First-principles data

* B19 TiPd (space group Pmma): MACE-MPA-0 (machine-learned potential) atomic volume 15.6 Å³ per atom; vs experiment: TiPd (Pm-3m): volume = 16.08 Å³/atom (diffraction)
* trigonal Cd3HgS2Te2 (space group P3m1): r2SCAN+rVV10+SOC atomic volume 29.6 Å³ per atom
* monoclinic PdTe5 (space group P2/m): HSE06 atomic volume 29.1 Å³ per atom
* orthorhombic Cu2MgTa (space group Pmmm): MS-B86bl atomic volume 14.9 Å³ per atom
* cubic CdEr3N (space group Pm-3m): MACE-MPA-0 (machine-learned potential) atomic volume 21.8 Å³ per atom
* rutile magnesium fluoride, relaxed from the rutile structure: WC atomic volume 11.2 Å³ per atom; vs experiment: volume = 10.88 Å³/atom (diffraction)
* cubic Ga3MgO (space group Pm-3m): MACE-MPA-0 (machine-learned potential) atomic volume 16.9 Å³ per atom
* orthorhombic IrPtW2 (space group Cmmm): r²SCAN atomic volume 15.1 Å³ per atom